Simulation summary

| compound | space group | theory | calculated band gap [eV] | expt. |
|---|---|---|---|---|
| BaPbLaI7 | C2/m, monoclinic | HSE06 | 3.58 | - |
| RbIF4 | I4/mcm, tetragonal | HSE06 | 4.54 | - |
| PCl2F | Pnma, orthorhombic | r²SCAN+D4 | 4.47 | - |
| Tl4SBr2 | P4mm, tetragonal | r²SCAN+rVV10 | 0.90 | - |
| K2ThP2 | P-3m1, trigonal | HSE06 | 1.74 | - |
| Fe2V2O7 | C2/m, monoclinic | r²SCAN | 0.00 | - |
| CsTaF6 | R-3 | PBE0 | 9.46 | - |
| Bi7Sb | R3m, rhombohedral | HSE06 | 0.00 | - |
| Hg3Re2O8 | P-1, triclinic | HSE06 | 2.53 | - |
| ScSeI | Pmmn, orthorhombic | HSE06 | 2.27 | - |
| LaTh2O4N | R3m | an optimally tuned hybrid with spin-orbit coupling | 4.13 | - |
| CsPO2F2 | Pnma, orthorhombic | PBE0 | 7.82 | - |
| NaVO3 | R-3c, rhombohedral | r²SCAN | 0.51 | NaVO3 (C2/c): band gap 3.1 eV (powder, 295 K, diffuse reflectance) |
| Nb2Ni2In | P4/mbm, tetragonal | r²SCAN | 0.00 | - |
| NaNbO2 | P6_3/mmc, hexagonal | HSE06 | 2.27 | - |
| BaAu2Se2 | C2/m, monoclinic | DD-r²SCANH with spin-orbit coupling | 1.41 | - |